{"compound": "CrOs3B8", "space_group": "P6_3/mmc, no. 194", "method": "phonons alone in r2SCAN, at 300 K", "r2SCAN electron mean free path at 300 K [nm]": 17.0}
{"compound": "manganous fluoride (001) surface", "space_group": "Pbcn, no. 60", "method": "r2SCAN meta-GGA", "surface energy γ [J/m^2]": 0.62}
{"compound": "Li2UP2", "space_group": "P-3m1, no. 164", "method": "r2SCAN+rVV10", "E_form [eV atom⁻¹]": -0.98}
{"compound": "CdZn3Se4", "space_group": "P6_3mc, no. 186", "experiment": "CdZn3Se4 (alloy, F-43m): band gap 2.46 eV (film, 15 K, photoluminescence)", "method": "HSE06 hybrid DFT", "calculated min. direct gap [eV]": 2.19, "calculated band gap with SOC [eV]": 2.05}
{"compound": "LiZrPdIn", "space_group": "F-43m, no. 216", "system": "temperature: 600, bands: hse06, carriers: holes, doping: 19", "method": "strained cells' levels (r2SCAN, without spin-orbit coupling)", "deformation potential constant for holes [eV]": 1.2}
{"compound": "TlCo2Te2", "space_group": "Cmmm", "system": "(010) surface", "method": "r2SCAN meta-GGA", "ionization energy [eV]": 3.32}
{"compound": "Cu2HgSiTe3S", "space_group": "Cm, no. 8", "method": "HSE06 hybrid DFT", "calculated energy band gap [eV]": 0.79}
{"compound": "BaCaFeN2", "space_group": "C2/m", "method": "r2SCAN meta-GGA", "density [g/cm3]": 4.41, "signed distance to the hull of all other phases (positive above) [meV per atom]": 35, "cohesive energy per atom [eV atom⁻¹]": 4.43}
{"compound": "LiCuMn5Te8", "space_group": "P3m1, no. 156", "system": "wavelength: 633, thickness: 10", "method": "r2SCAN, from the optical spectrum", "ωp,intra [eV]": 1.76}
{"compound": "NaLaAl4Si4", "space_group": "P2/m", "method": "r2SCAN meta-GGA", "total magnetic moment per atom [μ_B/atom]": 0.00}
{"compound": "LiAgGa2Se4", "space_group": "I-4, no. 82", "experiment": "Li0.5Ag0.5GaSe2 (alloy, I-42d): band gap 2.2 eV", "method": "r2SCAN meta-GGA", "calculated energy band gap [eV]": 1.78}
{"compound": "HfZrC2", "space_group": "R-3m, no. 166", "method": "r2SCAN meta-GGA", "root mean square Fermi velocity [10⁵ m/s]": 6.96, "unscreened plasma frequency along a [eV]": 3.47, "b-axis plasma frequency [eV]": 3.47, "ħω_p,c [eV]": 3.49}
{"compound": "Cu3AlGeS5 (10-2) surface", "space_group": "P2_1, no. 4", "method": "r2SCAN meta-GGA", "remark": "may be polar", "surface energy γ [J/m^2]": 0.44}
{"compound": "tellurium(IV) oxide", "space_group": "Ima2, no. 46", "experiment": "TeO2 (amorphous): optical gap 3.44 eV", "method": "HSE06 hybrid DFT", "calculated energy band gap [eV]": 4.02}
{"compound": "Na2PbNiO4", "space_group": "P2/c, no. 13", "method": "r2SCAN+U", "calculated energy band gap [eV]": 1.43}
{"compound": "Sc2TcCu", "space_group": "Fm-3m, no. 225", "system": "compare: elements", "method": "DFT-LDA", "calculated Eg (LDA) [eV]": 0.00}
{"compound": "Pa2Ni2In", "space_group": "P4/mbm, no. 127", "method": "r2SCAN meta-GGA", "Fermi velocity vF [10⁵ m/s]": 3.11}
{"compound": "Li3Hf2Zr2Ni4In3Pb", "space_group": "Cm, no. 8", "system": "temperature: 300, bands: hse06, carriers: electrons, doping: 19", "method": "strained cells' stresses (r2SCAN)", "input longitudinal modulus for the AMSET calculation [GPa]": 217}
{"compound": "PbGeTeSe", "space_group": "Pmn21", "method": "HSE06 hybrid DFT", "calculated min. direct gap [eV]": 0.78}
{"compound": "LiGaTi2O6", "space_group": "R3, no. 146", "method": "r2SCANh", "total magnetic moment per atom [μ_B/atom]": 0.00}
{"compound": "MgHgCd2S4", "space_group": "I-42m", "system": "(001) surface", "method": "r2SCAN+rVV10", "surface energy γ [J/m^2]": 0.75}
{"compound": "LaSmTa2O8", "space_group": "P2", "method": "r2SCAN meta-GGA", "remark": "4f levels left out", "calculated energy band gap [eV]": 4.48}
{"compound": "Si3O2F6", "space_group": "C2/c, no. 15", "method": "r2SCAN with independent particles and HSE06's gap", "independent-particle electronic dielectric constant": 2.18, "photovoltaic efficiency limit for an absorber thickness of 500 nm [%]": 10.6, "α at λ = 589 nm [per μm]": 0.00}
{"compound": "Sc2NiAl", "space_group": "P4/mmm, no. 123", "method": "r2SCAN meta-GGA", "bulk modulus B [GPa]": 94}